{"compound": "Ru4CuNi", "space_group": "P-3m1", "system": "1 + 1 superlattice", "method": "PBEsol", "calculated band gap [eV]": 0.0}
{"compound": "monoclinic ordered In0.5Ga0.5N", "space_group": "No. 8", "method": "PBE0@PBE", "calculated band gap [eV]": 1.9, "observed": "In0.5Ga0.5N (alloy, wurtzite, P63mc): band gap = 1.75 eV (film, 295 K, optical absorption)"}
{"compound": "HfSe2", "system": "sheet, bilayer, 180° twist, Se on top of Hf", "method": "PBE0@PBE", "calculated band gap [eV]": 1.9}
{"compound": "Hf4CN3", "space_group": "C2/m", "method": "PBE", "formation energy [eV/atom]": -1.7}